cubic antiperovskite Ca3GeO [Pm-3m] | HISS | calculated largest spacing between adjacent energy levels near the Fermi level 0.772 eV | calculated E_LUMO − E_HOMO 0.772 eV [measured: Ca3GeO (Imma): band gap 0.8 eV (powder, diffuse reflectance)]
YbNi2Si2 [I4/mmm], Ag dopant on a Ni site (Ag_Ni), 1 in every 10 substituted | hybrid DFT (HSE06) | N(E) within ~0.4 eV of EF 0.517 states/eV per atom
(010)-oriented Y2PdGe surface [Amm2], film thickness 11.6 Å | DFT (r2SCAN) | surface energy γ 1.45 J/m2
PdNiSn [P-62m] | MACE-MPA-0 (machine-learned potential) | Voigt–Reuss–Hill shear modulus 37.40 GPa | VRH Young's modulus 103.0 GPa | elastic stiffness constant C11 201.4 GPa | elastic stiffness constant C12 125.7 GPa | elastic stiffness constant C13 124.3 GPa | elastic stiffness constant C33 141.0 GPa
EuCrO4 [I41/amd], (110) surface, 5.2 Å film | DFT (r2SCAN) | surface energy γ 0.64 J/m2
Mg2Au3Bi [P4/mmm] | PET-OMat-S (machine-learned potential) | volume 20.2 Å3/atom
CdZnSeTe [Pm] | r2SCAN+D3(BJ) | calculated largest spacing between adjacent energy levels near the Fermi level 1.149 eV | calculated E_LUMO − E_HOMO 1.149 eV
Y2Pt6Si [C2/m] | DFT (PBEsol) (remark: without LO-TO splitting) | highest Γ-point phonon frequency 442 cm^-1
HfTiW14 [Cmmm], neutral missing W atom (v_W) (site 5 of 6), 32-atom supercell | DFT (r2SCAN) | N(E) within ~0.4 eV of EF 0.568 states/eV per atom
MoB [Pnma] | DFT (PBEsol) | N(E) within ~0.4 eV of EF 0.539 states/eV per atom | Voigt–Reuss–Hill shear modulus 148.9 GPa | VRH Young's modulus 387.9 GPa | VRH Poisson's ratio 0.302 | longitudinal wave speed cL in a polycrystal 7.777 km/s | shear sound speed (polycrystalline) 4.141 km/s [measured: MoB (α, I41/amd): Young's modulus 345 GPa (298 K)]
(100)-oriented LuScO3 surface [Pnma], film thickness 11.3 Å | r2SCAN+rVV10 | conduction band minimum below the vacuum level 2.53 eV
GdCd2 [P6/mmm], (11-20) surface, 7.4 Å film | hybrid DFT (HSE06) | N(E) within ~0.2 eV of EF 0.686 states/eV per atom | degree of spin polarisation around EF 20.51 % | highest spin moment of any atom 7.660 Bohr magnetons
Sc4As3Se [Pm-3m] | MS1 | N(E) within ~0.4 eV of EF 0.244 states/eV per atom
IrSbAs, (001) film, about 9 Å thick (on the ordered crystal's own axes), with Bi for the outermost As | mBEEF | workfunction 4.65 eV
CoPdSi [P4/nmm], neutral Si-on-Pd antisite (Si_Pd), vs. pure elements, 24 atoms/cell | vdW-DF3-opt1 | E_form 1.19 eV
A15 V3Sn, Pd dopant on a Sn site (Pd_Sn), 1 in every 8 substituted | DFT (PBEsol) | N(E) within ~0.4 eV of EF 1.303 states/eV per atom
(101)-oriented MgTi surface [P4/nmm], film thickness 10.9 Å | DFT-LDA | workfunction 3.64 eV
(100)-oriented Rb2NiCl5 surface [I4mm], film thickness 17.6 Å | r2SCAN+rVV10 | total magnetic moment per atom 0.12 μB/atom
Pb2CN2Br2 [C2/m] | DFT (PBEsol) | static k value 23.3
CrTiCN [P4mm] | SevenNet-l3i5 (machine-learned potential) (remark: without LO-TO splitting) | highest Γ-point phonon frequency 863 cm^-1
(110)-oriented Y4PtIn3 surface [P4/mmm], film thickness 10.0 Å | DFT (PBEsol) (remark: doubtful) | N(E) within ~0.2 eV of EF 0.748 states/eV per atom
Y2PtGa8 [P4/mmm] | SG4 | N(E) within ~0.4 eV of EF 0.359 states/eV per atom
CsHBr2 [I4/mcm] | DFT (PBEsol) | Voigt–Reuss–Hill shear modulus 4.93 GPa | VRH Young's modulus 12.88 GPa | elastic stiffness constant C11 17.25 GPa | elastic stiffness constant C12 10.05 GPa | elastic stiffness constant C13 7.77 GPa | elastic stiffness constant C33 15.15 GPa
ZrIr4Sn6 [I-42m], (001) surface, 9.6 Å film | DFT-LDA (remark: doubtful: it includes the strain energy of another functional's geometry) | surface energy γ 1.35 J/m2
PdAu2In [P4/mmm] | hybrid DFT (HSE06) | N(E) within ~0.4 eV of EF 0.338 states/eV per atom
(010)-oriented MoAs2 surface [C2/m], film thickness 4.9 Å | DFT (PBEsol) | workfunction 4.76 eV
Sn2Ge3 [Cm], neutral O at an interstitial site (O_i), 30-atom supercell | OFR2 | N(E) within ~0.4 eV of EF 0.081 states/eV per atom
(110)-oriented Ti4AuIn3 surface [P4/mmm], film thickness 8.3 Å | hybrid DFT (HSE06) | workfunction 4.18 eV
BaAu2P4 [Fddd] | B3LYP | calculated largest spacing between adjacent energy levels near the Fermi level 1.156 eV | calculated E_LUMO − E_HOMO 1.156 eV
alpha-SnS [Pnma], Be substituting for Sn, 1 in 16 | hybrid DFT (HSE06) | unit-cell edge length a 11.41 angstrom | lattice constant b 3.911 angstrom | unit-cell edge length c 4.540 angstrom | average nearest-neighbor distance at the 3-coordinate dopant site 2.033 angstrom | change in average atomic volume -0.038 %
Ni15SiAl16 [Fm-3m] | LDA (VWN) | N(E) within ~0.4 eV of EF 0.366 states/eV per atom
NaLuRuH6 [F-43m], Hf substituting for Lu, 1 in 4 | DFT (r2SCAN) (remark: doubtful: the moment doesn't fit the electron count, so bands are partly filled on this k-mesh) | total magnetization of the cell 0.555 Bohr magnetons | highest spin moment of any atom 0.082 Bohr magnetons